r2SCAN predicts that tetragonal PtO has a volume of 13 Å³/atom. In experiments on it, the volume is 12.34 Å³/atom (diffraction). r2SCAN gives BaPt2O5 in C2/m a volume of 14 Å³/atom.